{"formula": "Ti₂NbPd", "sg": "P4/mmm", "case": "(110) surface plane, 11.2-Å-thick slab", "xc": "SOGGA", "remark": "doubtful: it includes the strain energy of another functional's geometry", "specific surface energy [J m⁻²]": 2.3}
{"formula": "Al₃Ga₂N₃As₂", "sg": "C2", "xc": "DFT-PBEsol", "average volume per atom [Å³/atom]": 15}
{"formula": "Ir2RhAl8", "sg": "Immm", "case": "(001) surface, 11.4 Å film", "xc": "DFT-r2SCAN", "E_vac − E_F [eV]": 4.7}
{"formula": "Ba₅Ga₅Sn", "sg": "P6̄m2", "xc": "DFT-r2SCAN", "N(E) within ~0.4 eV of E_F [states/eV per atom]": 0.370}
{"formula": "Pd₂Cu₁₃", "sg": "P1̄", "case": "Pt at the Pd position (PtPd), 1/4 substitution", "xc": "BEEF-vdW", "N(E) within ~0.4 eV of E_F [states/eV per atom]": 0.307}
{"formula": "HfPtGe", "sg": "Pnma", "case": "(001) surface plane, 11.5-Å-thick slab", "xc": "DFT-PBEsol", "E_vac − E_F [eV]": 4.2}
{"formula": "PtGeTe", "sg": "Pca21", "case": "(100) surface, 12.5 Å film", "xc": "DFT (LDA)", "E_vac − E_F [eV]": 5.0}
{"formula": "NbSn3S8", "sg": "C2/m", "xc": "r2SCAN+D3(BJ)", "formation energy [eV per atom]": -0.7}
{"formula": "VWFe₂", "sg": "P4/mmm", "xc": "PET-OMat-S (machine-learned potential)", "K_0 [GPa]": 246}
{"formula": "K₃Sb₂", "sg": "C2/c", "case": "(110) surface plane, 6.4-Å-thick slab", "xc": "vdW-DF-cx", "remark": "doubtful: it includes the strain energy of another functional's geometry", "specific surface energy [J m⁻²]": 0.3}
{"formula": "Mg₅Zn₄", "sg": "I4/mmm", "case": "(100) surface plane, 13.1-Å-thick slab", "xc": "DFT-HSE06", "calculated bandgap energy [eV]": 0.0}
{"formula": "PtTa₂S₆", "sg": "C2/m", "xc": "r2SCAN+D3(BJ)", "a-axis length [Å]": 11.87, "b [Å]": 3.273, "cell length c [Å]": 9.950}
{"formula": "RuRh₂Pd", "sg": "P4/mmm", "case": "Cu at the Ru position (CuRu), 1/8 substitution", "xc": "DFT-PBEsol", "N(E) within ~0.4 eV of E_F [states/eV per atom]": 1.187}
{"formula": "PtAuBi₆", "sg": "C2/m", "case": "neutral Pt vacancy (VPt), supercell size: 32 atoms, reference: pure elements", "xc": "r2SCAN+SOC", "remark": "doubtful: it includes the strain energy of another functional's geometry", "formation enthalpy [eV]": 0.7}
{"formula": "In₃Ga₃N₂As₄", "sg": "Cm", "case": "P at the N position (PN), 1/6 substitution", "xc": "DFT-HSE06", "substitutional energy [eV]": -1.0}
{"formula": "Fe₄CoPd₂Ni", "sg": "P4mm", "xc": "EAM (force field)", "remark": "doubtful: it relaxed to a cell whose proportions differ from the given one's by over 8%", "lowest q = 0 optical phonon frequency ν_opt (minus sign if imaginary) [cm⁻¹]": 79.36}
{"formula": "Ba2SrAg6", "sg": "P6/mmm", "xc": "DFT-HSE06", "c33 [GPa]": 32.45, "c44 [GPa]": 16.96, "VRH Poisson's ratio": 0.302}
{"formula": "Bi₄Se₂S", "sg": "R3̄m", "case": "neutral B at an interstitial site (Bᵢ), supercell size: 28 atoms, reference: pure elements", "xc": "rVV10", "formation enthalpy [eV]": 2.5}
{"formula": "Sc3Se", "sg": "Pnma", "case": "La substituting for Sc (14-fold site), 1 in 24", "xc": "AM05", "N(E) within ~0.4 eV of E_F [states/eV per atom]": 1.123}
{"formula": "RbAuCl₄", "sg": "C2/c", "case": "Se at the Cl position (SeCl) (4-fold site), 1/24 substitution", "measured": "undoped RbAuCl4 (layered ABX4 type, monoclinic, C2/c): optical gap 2.37 eV (powder absorption spectroscopy)", "xc": "DFT-PBEsol", "remark": "doubtful", "calculated widest band gap in the vicinity of the Fermi level [eV]": 0.818}
{"formula": "Hf₃SiN", "case": "film with its surfaces parallel to the (110) planes, thickness ≈ 10 Å, indices referred to the ordered cell, Zr substituted for the outermost Hf", "xc": "vdW-DF2", "N(E) within ~0.2 eV of E_F [states/eV per atom]": 0.821}
{"formula": "K2TiFeO6", "sg": "P4mm", "case": "Pb substituting for Ti, 1 in 4", "xc": "r2SCAN+rVV10", "N(E) within ~0.4 eV of E_F [states/eV per atom]": 0.140, "electron spin polarization in an energy window around E_F [%]": 20.44, "net spin magnetization integrated over the cell [μ_B]": 9.363, "largest on-site spin moment [μ_B]": 2.139}
{"formula": "BaAg2GeSe4", "sg": "I222", "case": "Bi substituting for Se, 1 in 16", "xc": "DFT (LDA)", "remark": "doubtful: it includes the strain energy of another functional's geometry", "substitutional energy [eV]": 1.8}
{"formula": "Bi3Te2S", "sg": "P-3m1", "case": "Al substituting for Bi (next to 3 S), 1 in 18", "xc": "HSE06+D3(BJ)", "calculated E_LUMO − E_HOMO [eV]": 0.066}